Simulation summary

r²SCAN+rVV10 run on Ge2Te3 in F222 finished: mean atomic volume = 34 Å3/atom
DFT (PBE) run on selenium in R3̄ finished: mean atomic volume = 28 Å3/atom; vs measured: Se (P21/c): volume 28.47 Å³/atom (173 K, diffraction)
r²SCAN+U run on Li₄CoTiO₆ in C2/m finished: mean atomic volume = 8 Å3/atom
DFT (PBE) run on B-type scandium oxide in C2/m finished: mean atomic volume = 11 Å3/atom; vs measured: Sc2O3 (Ia-3): volume 11.80 Å³/atom (diffraction)
r²SCAN+rVV10 run on Cs₂Rb₅Tl₂Br₉ in Amm2 finished: mean atomic volume = 45 Å3/atom
r2SCAN meta-GGA run on CaFeN2 in I-42d finished: mean atomic volume = 12 Å3/atom
r2SCAN meta-GGA run on Os₅Al₄ in I4/mmm finished: mean atomic volume = 14 Å3/atom
r2SCAN meta-GGA run on Ca₄PdO₆ in R3̄c finished: mean atomic volume = 13 Å3/atom
r2SCAN meta-GGA run on Ti₁₀Al₉ in I4/mmm finished: mean atomic volume = 16 Å3/atom
DFT (PBE) run on lithium orthoplumbate in Cmcm finished: mean atomic volume = 11 Å3/atom; vs measured: volume 10.99 Å³/atom (diffraction)
DFT (PBE) run on CsGdZnSe₃ in Cmcm finished: mean atomic volume = 32 Å3/atom; vs measured: volume 30.14 Å³/atom (153 K, diffraction)
DFT (PBE) run on CsCrF₃ in I4/mcm finished: mean atomic volume = 18 Å3/atom
r2SCAN meta-GGA run on Ta₂VPN in Cmcm finished: mean atomic volume = 13 Å3/atom
r²SCAN+rVV10 run on NaSrAs in P6̄2m finished: mean atomic volume = 27 Å3/atom; vs measured: volume 27.04 Å³/atom (diffraction)
r²SCAN+U run on iron(II) oxide in P2₁/m finished: mean atomic volume = 12 Å3/atom; vs measured: FeO (R-3m): volume 10.04 Å³/atom (12 K, diffraction)
r2SCAN meta-GGA run on Ca2FeF6 in Immm finished: mean atomic volume = 12 Å3/atom
r2SCAN meta-GGA run on CaFeO2Cl in C2/m finished: mean atomic volume = 16 Å3/atom; vs measured: volume 16.21 Å³/atom (diffraction)
HSE06 hybrid DFT run on K₃Ta₃O₆(BO₃)₂ in P6̄2m finished: mean atomic volume = 13 Å3/atom; vs measured: volume 13.02 Å³/atom (diffraction)
r²SCAN+rVV10 run on PdRhS₂I₂ in C2/m finished: mean atomic volume = 25 Å3/atom
r2SCAN meta-GGA run on Sr₂NiSbO₆ in R3̄ finished: mean atomic volume = 12 Å3/atom
r²SCAN+U run on CaMn(BO₃)₂ in R3̄ finished: mean atomic volume = 10 Å3/atom
r²SCANh run on CaMn₄O₈ in C2/m finished: mean atomic volume = 13 Å3/atom
r2SCAN meta-GGA run on ScCr₂Al₄ in I4/mmm, no spin finished: mean atomic volume = 15 Å3/atom
r2SCAN meta-GGA run on Zr₂In in P6₃/mmc finished: mean atomic volume = 22 Å3/atom
r²SCAN+rVV10 run on Cr₂PoO₆ in C2/c finished: mean atomic volume = 11 Å3/atom
r²SCAN+D4 run on RhBi₃ in Pnma finished: mean atomic volume = 27 Å3/atom
r2SCAN meta-GGA run on Li4RhOsO6 in C2/m finished: mean atomic volume = 9 Å3/atom
r²SCAN+rVV10 run on LaZnNS in P3m1 finished: mean atomic volume = 19 Å3/atom
HSEsol run on CdAlSiN₃ in Cc finished: mean atomic volume = 11 Å3/atom
DFT (PBE) run on Pb₂OF₂ in P4₂/nmc finished: mean atomic volume = 21 Å3/atom; vs measured: volume 19.02 Å³/atom (diffraction)
r2SCAN meta-GGA run on Co₉Ni in R3̄m finished: mean atomic volume = 11 Å3/atom
r²SCAN+rVV10 run on InP in P42/mnm finished: mean atomic volume = 27 Å3/atom; vs measured: InP (F-43m): volume 25.41 Å³/atom (diffraction)